First-principles data

1. C40 Si2V (P6_422): DFT-r2SCAN bulk modulus B0 188 GPa; vs measured: bulk modulus = 167.2 GPa (single crystal, Hill average of measured single-crystal elastic constants)
2. LiGaB2O5 (Ima2): DFT-r2SCAN largest squared coupling factor of the longitudinal thickness mode 1.5 %, piezoelectric charge coefficient d33 along the direction of its maximum 6.2 pC/N, highest longitudinal piezoelectric stress constant 0.53 C/m², largest transverse piezoelectric stress coefficient e31,f of a film clamped in plane 0.95 C/m², maximum piezoelectric voltage constant g33 62.1 mV m/N, (e31,f²/ε)_max 9.9 GPa
3. zinc indium telluride (ZnIn2Te4) (I-4): r2SCAN+rVV10 elastic shear modulus 18 GPa, elastic modulus (E) 45 GPa
4. Ru3OsGa4Al4 intermetallic (C2), gap: G0W0, wavelength: 365, period: 100, width: 30, height: 150: r2SCAN with the gap of G₀W₀@r2SCAN, with independent particles film refractive index at 365 nm 3.58, k_film(365 nm) 2.26
5. GeS2 (P42/nmc): r2SCAN+D4 with independent particles and HSE06's gap spread of the absorption onset energy E_onset between polarisations 0.50 eV, maximum theoretical power conversion efficiency (PCE) of a solar absorber layer 500 nm thick 9.3 %, independent-particle electronic dielectric constant 5.72, linear absorption coefficient at a wavelength of 589 nm 0.00 per μm
6. V3Fe2SiN (Fd-3m): r2SCAN, harmonic r2SCAN wavenumber of the lowest Γ-point optical phonon (negative when imaginary) 136 cm⁻¹, r2SCAN frequency of the highest-lying Γ phonon before the LO-TO correction 584 cm⁻¹, lowest cell-doubling phonon frequency (r2SCAN, negative if imaginary) 112 cm⁻¹, r2SCAN most negative phonon frequency (0 if no imaginary modes) 0 cm⁻¹, r²SCAN maximum phonon frequency ω_max 584 cm⁻¹, average phonon frequency (r2SCAN) 301 cm⁻¹
7. CaPb4Te5 (I4/mmm): r2SCAN+rVV10 net spin moment 0.0 μB/atom
8. HfOSiTe3 (Cmmm): DFT-HSE06 computed smallest direct band-gap energy Eg,dir 1.18 eV
9. PtSSi (Pca2_1), temperature: 300: Boltzmann equation in PET-MAD, on a structure that the potential relaxed and DFT didn't relative weight of the Wigner coherence term in κ_lat at 300 K (BTE with an ML interatomic potential) 0.15 %, proportion of heat-carrying phonon scattering due to 4-phonon interactions at 300 K (Peierls-Boltzmann equation, machine-learning force field) 4.1 %, phonon mean free path at which the normalized cumulative κL reaches 0.5 (BTE with an MLFF, T = 300 K) 184.6 nm, lattice thermal conductivity along the a axis at 300 K from the Boltzmann transport equation with a machine learning interatomic potential 40.28 W/m-K, lattice thermal conductivity along the b axis at 300 K from the Boltzmann transport equation with a machine-learning potential 26.80 W/m-K, c-axis phonon thermal conductivity κph at T = 300 K (Boltzmann transport equation, MLFF) 41.66 W/m-K
10. calcium phosphide (CaP4) (P4_12_12): r2SCAN+rVV10 density 2.38 g/cm^3, E_coh per atom 3.86 eV atom⁻¹
11. CuAu-ordered GaAs0.5P0.5: DFT-HSE06 computed bandgap 1.9 eV; vs measured: GaAs0.5P0.5 (alloy, F-43m): band gap = 2.05 eV
12. Bi2GeSe4 (R-3m): r2SCAN+D4 density 6.98 g/cm^3, energy relative to competing phases 28 meV atom⁻¹